Calculations on KCuTe (Cmcm) with SevenNet-l3i5 (machine-learned potential) (remark: doubtful: it relaxed to a cell whose proportions differ from the given one's by over 8%) yield an atomic volume of 39.6 Å³/atom. In the lab, KCuTe (P63/mmc) shows a volume of 28.57 Å³/atom (diffraction).

With HSE06, we obtain for CaLiSb (I4/mmm) (remark: without LO-TO splitting) a highest phonon wavenumber at q = 0 (without LO–TO splitting) of 305 cm⁻¹.

With PBEsol, we obtain for InAl₃P₃Sb (P3m1) (remark: without LO-TO splitting) a highest phonon wavenumber at q = 0 (without LO–TO splitting) of 442 cm⁻¹.

With SCAN, we obtain for MgBeZnSe3 (P3m1) a calculated band gap of 2.72 eV.

With PBEsol, we obtain for AuLaO₂ (P6₃/mmc) an atomic volume of 15.4 Å³/atom.

With r²SCAN, we obtain for NaBC (P6₃/mmc) ((0001) plane strained biaxially by -3%) a total energy per atom referenced to zero strain of 33.16 meV/atom and a half-trace of the in-plane stress tensor (compression negative) of -20.04 GPa.

With HSE06, we obtain for Sc₂RuCd₂ (I4/mmm) (at the lattice parameters of Sc₂RuZn₂) a calculated band gap of 0.00 eV.

Calculations on chalcopyrite ZnSnP₂ (1 GPa) with r²SCAN yield a volumetric strain of -1.292 %.

Calculations on NaLi₃Zn₂Ge₂Se₈ (P1) with PBEsol (remark: doubtful: the cell and its end members may not have kept one structure) yield a mixing enthalpy with respect to Pc Li₂ZnGeSe₄ and Pc Na₂ZnGeSe₄ of 4.770 meV/atom.

Calculations on LuNbO₄ (C2/m) with r²SCAN yield an atomic volume of 14.8 Å³/atom.

Calculations on MgHg2Be3S6 (Cm) with r²SCAN yield a harmonic mean of the directional hole effective masses of 0.725 m0 and a frequency of the highest optical mode at Γ in the computed cell of 597.9 cm⁻¹.

Calculations on NiAs-type MgSe (P63/mmc) (+1.5% biaxial strain in the (0001) plane, other dimensions held) with AM05 yield a total energy per atom referenced to zero strain of 4.360 meV/atom and a half-trace of the in-plane stress tensor (compression negative) of 2.178 GPa.